DFT results

CsCu3S2 (space group P-3m1), -4.5% uniaxial strain along [1-100], other dimensions held
functional: PBE
static permittivity: 7.0

SbI3Cl8 (space group P-1), [100] axis strained uniaxially by +0.5%
functional: PBE+D3(BJ)
remark: doubtful
static permittivity: 7.3

ordered Mg0.5Zn0.5O (space group Pmc21), +3% axial strain along [100] at fixed cross-section
functional: PBEsol
static permittivity: 8.1

A-type La2O3, under biaxial strain of -2% in the (0001) plane
functional: PBEsol
static permittivity: 24.5
expt.: unstrained La2O3 (P-3m1): static permittivity = 30 (approximate value)

ordered Sc0.5In0.5N (space group P4/mmm)
functional: r²SCAN
static permittivity: 51.4

BaNCOCl (space group P21/m)
functional: PBE
static permittivity: 8.5

InAlPAs (space group Pmm2), -3% biaxial strain in the (001) plane
functional: PBEsol
remark: doubtful
static permittivity: 13.0

Sc2In2GaN5 (space group Cm)
functional: PBEsol
static permittivity: 57.8

CuAu-ordered GaAlAs2 (space group P-4m2), +2% biaxial strain in the (001) plane, other dimensions held
functional: PBE
remark: doubtful
static permittivity: 16.2

ordered AlP0.25As0.5Sb0.25 (space group Cm)
functional: PBEsol
remark: doubtful
static permittivity: 12.0

AlAs, under biaxial strain of -4.5% in the (001) plane
functional: PBE
static permittivity: 11.4
expt.: unstrained AlAs (F-43m): static permittivity = 10.06 (300 K, derived from the measured refractive index)

tetragonal PbTiO3 (space group P4mm), under biaxial strain of +1.2% in the (100) plane
functional: PBEsol
static permittivity: 75.6
expt.: unstrained PbTiO3 (perovskite, P4mm): static permittivity = 200 (approximate value)

SrCeO3 (space group P3m1), under biaxial strain of -1.5% in the (0001) plane
functional: PBE
static permittivity: 25.0

ordered Mg0.75Zn0.25O (space group Cmmm), under biaxial strain of +2.4% in the (001) plane
functional: PBE
static permittivity: 17.8

ordered In0.5Ga0.5S (space group P-6m2), under an applied pressure of 2 GPa
functional: PBE+D3(BJ)
remark: doubtful
static permittivity: 9.8

Ga2Te5 (space group I4/m)
functional: PBE
static permittivity: 22.8

ordered AlSe0.5S0.5 (space group Pmn21), [001] axis strained uniaxially by +0.5%
functional: PBE
static permittivity: 9.2

matlockite PbFCl, under biaxial strain of -3% in the (100) plane
functional: r²SCAN
static permittivity: 36.5

wurtzite AlP (space group P63mc)
functional: PBE
static permittivity: 10.5
expt.: AlP (F-43m): static permittivity = 9.83

rocksalt BaS
functional: PBEsol
static permittivity: 14.5
expt.: static permittivity = 11.3

ZrSiC2 (space group R3m), [0001] axis strained uniaxially by +0.75%
functional: r²SCAN
static permittivity: 18.4

zincblende BN
functional: PBE
static permittivity: 7.0
expt.: static permittivity = 7.1 (zincblende)

orthorhombic BaBr2 (space group Pnma)
functional: PBEsol
static permittivity: 10.9

Li8SnO6 (space group R-3)
functional: PBEsol
static permittivity: 11.1